{"formula": "Ga4N3As", "sg": "P3m1", "case": "+3% biaxial strain in the (10-10) plane, other dimensions held", "xc": "DFT (PBEsol)", "remark": "doubtful", "energy relative to the unstrained cell [meV/atom]": 22.28}
{"formula": "Al2InAsP2", "sg": "P3m1", "xc": "GW (G₀W₀@r2SCAN)", "calculated band gap [eV]": 2.18}
{"formula": "SiF4", "sg": "I-43m", "xc": "DFT-LDA", "volume [Å³/atom]": 13.5, "experiment": "volume = 15.83 Å³/atom (diffraction)"}
{"formula": "Cs4Na4PoTe3", "sg": "I4mm", "xc": "PET-MAD-S 1.6 (machine-learned potential)", "remark": "without LO-TO splitting", "highest zone-center phonon [cm-1]": 181}
{"formula": "Zn2Ga2YLa", "sg": "P-3m1", "xc": "HSEsol", "calculated band gap [eV]": 0.00}
{"formula": "CaFe2Al3", "sg": "P4/mmm", "case": "+2.25% shear strain between [110] and [001]", "xc": "MS2", "magnetic moment [μB/atom]": 0.70}
{"formula": "PtCoSi4", "sg": "P4/mmm", "xc": "SevenNet-0 (machine-learned potential)", "lowest optical phonon at the zone centre (negative if imaginary) [cm⁻¹]": 39.22}
{"formula": "Ca2MgPd2", "sg": "Immm", "case": "+2.4% biaxial strain in the (001) plane, other dimensions held", "xc": "r2SCAN meta-GGA", "lowest optical phonon at the zone centre (negative if imaginary) [cm⁻¹]": 93.05}
{"formula": "AgScTe2", "sg": "R3m", "xc": "revTPSS", "remark": "doubtful: it includes the strain energy of another functional's geometry", "formation energy [eV/atom]": -0.77}
{"formula": "Pb3HfO8", "sg": "Immm", "xc": "SCAN+rVV10", "volume [Å³/atom]": 13.5}
{"formula": "La2CoSn", "sg": "R3m", "xc": "AM05", "mean Fermi velocity [10⁵ m/s]": 2.276}
{"formula": "CuMoZrHf", "sg": "F-43m", "xc": "DFT (PBEsol)", "formation energy [eV/atom]": -0.09}
{"formula": "antiperovskite AlGd3C", "xc": "DFT (PBEsol)", "magnetic moment [μB/atom]": 4.25}
{"formula": "Na2SnGeCl6", "sg": "R3", "xc": "PET-MAD-S 1.6 (machine-learned potential)", "remark": "without LO-TO splitting", "highest zone-center phonon [cm-1]": 300}
{"formula": "Al2Pd4YLu", "sg": "P-6m2", "xc": "HSE06 hybrid DFT", "remark": "doubtful: it includes the strain energy of another functional's geometry", "formation energy [eV/atom]": -1.10}
{"formula": "BiIn2Ni4Ti4Sb", "sg": "I-4", "case": "-0.5% biaxial strain in the (001) plane", "xc": "HSEsol", "lowest optical phonon at the zone centre (negative if imaginary) [cm⁻¹]": 95.13}
{"formula": "H4NiO2Br2", "sg": "C2/m", "xc": "HISS", "calculated band gap [eV]": 4.39}
{"formula": "KRbBr2", "sg": "Fm-3m", "xc": "DFT (PBEsol)", "lowest optical phonon at the zone centre (negative if imaginary) [cm⁻¹]": 79.76, "mean electronic relative permittivity": 2.986, "long-wavelength refractive index (mean over directions)": 1.728, "birefringence (extraordinary less ordinary index)": 0.000}
{"formula": "NbSe2I2", "sg": "C2/m", "xc": "PET-OMAD-S+D3(BJ) (machine-learned potential)", "remark": "doubtful: it relaxed to a cell whose proportions differ from the given one's by over 8%", "lowest optical phonon at the zone centre (negative if imaginary) [cm⁻¹]": 55.62}
{"formula": "VTi3Ta2C3", "sg": "P3m1", "xc": "DFT (PBEsol)", "density of states within about 0.2 eV of the Fermi level [states/eV per atom]": 0.813}
{"formula": "Sn2SSeTe2", "sg": "P3m1", "case": "-1% biaxial strain in the (0001) plane", "xc": "rVV10", "remark": "doubtful: it relaxed to a cell whose proportions differ from the given one's by over 8%", "lowest optical phonon at the zone centre (negative if imaginary) [cm⁻¹]": 23.17}
{"formula": "GaZnY", "sg": "P63mc", "case": "at 12 GPa", "xc": "HSE12", "remark": "without LO-TO splitting", "highest zone-center phonon [cm-1]": 256}
{"formula": "Bi2Mg2Sr", "sg": "I4/mmm", "xc": "r2SCAN meta-GGA", "median energy of the optical transitions [eV]": 2.958}
{"formula": "Al2InBN4", "sg": "P-42m", "case": "+2% biaxial strain in the (001) plane", "xc": "PBEsol on HSE06 bands + spin-orbit coupling", "electron mobility at 300 K (mean over directions) [cm²/(V s)]": 754.1, "electron mobility at 300 K (in the strained plane, on average) [cm²/(V s)]": 849.6, "electron mobility at 300 K (normal to the strained plane) [cm²/(V s)]": 563.1, "hole mobility at 300 K (mean over directions) [cm²/(V s)]": 199.9, "hole mobility at 300 K (in the strained plane, on average) [cm²/(V s)]": 121.0, "hole mobility at 300 K (normal to the strained plane) [cm²/(V s)]": 357.8}